As measured, Bi2Mo3O12 (P21/c) has a volume of 14.13 Å³/atom (296 K, diffraction). According to r2SCAN+rVV10, α-dibismuth trimolybdenum dodecaoxide has a V/N of 13.8 Å³/atom.

When Ba2O18Te3V4 (C2/c) is measured, the volume is 15.09 Å³/atom (293 K, diffraction). At the r2SCAN level, Ba<sub>2</sub>O<sub>18</sub>Te<sub>3</sub>V<sub>4</sub> (C2/c) shows a V/N of 15.3 Å³/atom.

Experimentally, NaS2Yb (R-3m) has a volume of 22.07 Å³/atom (diffraction). According to vdW-DF-cx, NaS<sub>2</sub>Yb (R-3m) has a V/N of 21.8 Å³/atom.

Experiment gives CuO (C2/c) a volume of 10.13 Å³/atom (diffraction). According to PBEsol, tenorite (cupric oxide) has a V/N of 10.7 Å³/atom.